Formula	Space group	Functional	Remark	Formation energy per atom [eV atom⁻¹]	expt.
hexagonal Cu15Pd	P-6m2	DFT (LDA)	doubtful: it includes the strain energy of another functional's geometry	0.01	-
monoclinic C5F3BrOS	P21/c	r2SCAN+D3(BJ)	doubtful: it relaxed to a cell whose proportions differ from the given one's by over 8%	-0.67	-
V2TeSe6	P-31m	rev-vdW-DF2	-	-0.38	-
tetragonal AlLiO2	I-42d	MACE-MPA-0 (machine-learned potential)	-	-2.85	AlLiO2 (P41212): formation enthalpy -1190 kJ/mol (298 K, Kubaschewski's thermochemical tables)
PbHfN2	P4/nmm	DFT-PBEsol	-	-0.84	-
YIr2Zn3	P6/mmm	DFT-PBEsol	-	-0.40	-
trigonal Bi3Cu2Ag4Au3	P3m1	DFT (r2SCAN)	-	0.23	-
LuZr4TiGe4	P4/m	revTPSS	doubtful: it includes the strain energy of another functional's geometry	-0.92	-
tetragonal MoSrAsO2	P4/mmm	optB88-vdW	doubtful: it includes the strain energy of another functional's geometry	-1.69	-
monoclinic Al2Zr2C3	C2/m	WC	doubtful: it includes the strain energy of another functional's geometry	-0.41	-
rhombohedral MnCdNa2Cl6	R3	DFT (LDA)	-	-1.46	-
orthorhombic Ru3TaTi2	Cmmm	PET-MAD-S 1.6 (machine-learned potential)	-	-0.71	-
WMoRuNi	Pmm2	WC	doubtful: it includes the strain energy of another functional's geometry	0.04	-
rhombohedral Cu6Ta7	R-3m	PET-OMAD-S (machine-learned potential)	-	0.00	-
PbLaAgSe3	P21/m	WC	doubtful: it includes the strain energy of another functional's geometry	-0.99	-
rhombohedral CuCo3TiTa	R3m	DFT-PBEsol	-	-0.19	-